DFT results

LaAuInGa2 (space group Imm2) was studied in HSE06 hybrid DFT, where its average volume per atom equals 22.2 Å³ per atom.

When MoGe2 (Pnma) is measured, the volume is 15.65 Å³/atom (diffraction). Within GGA-PBEsol, β-MoGe2 is found to have an average volume per atom of 14.8 Å³ per atom.

Within PET-MAD-S 1.6 (machine-learned potential), MgCdScN (space group P2/m) (3 + 3 superlattice) is found to have an average volume per atom of 17.8 Å³ per atom.

Within GGA-PBEsol, Mg2Cd2SSe3 (space group Cm) is found to have an average volume per atom of 26.2 Å³ per atom.

Ta3W3Au2 (space group R-3) (2 + 2 superlattice) was studied in EAM (force field), where its average volume per atom equals 17.9 Å³ per atom.

Within MS1, YBiO3 (space group P3m1) (1 + 1 superlattice) is found to have an average volume per atom of 14.7 Å³ per atom.

Within GGA-PBEsol, Co2PtPdCuSi (space group P-4m2) (4 + 4 superlattice) is found to have an average volume per atom of 13.9 Å³ per atom.

Zr2CoNiGe2 (space group P2_1/c) (2 + 2 superlattice) was studied in r2SCAN meta-GGA, where its average volume per atom equals 15.4 Å³ per atom.

Ca2SiGeO6 (space group R-3m) (2 + 2 superlattice) was studied in HSE06 hybrid DFT, where its average volume per atom equals 9.7 Å³ per atom.

Within r2SCAN meta-GGA, MgZrCo2Ni2 (space group Imm2) (1 + 1 superlattice) (remark: doubtful) is found to have an average volume per atom of 13.3 Å³ per atom.

Within PET-OMat-S (machine-learned potential), La2Au8InAg (space group P-4m2) (2 + 2 superlattice) is found to have an average volume per atom of 21.3 Å³ per atom.

Within SevenNet-0+D3(BJ) (machine-learned potential), Ag4Si2TeSSe4 (space group Cm) (1 + 1 superlattice) is found to have an average volume per atom of 23.6 Å³ per atom.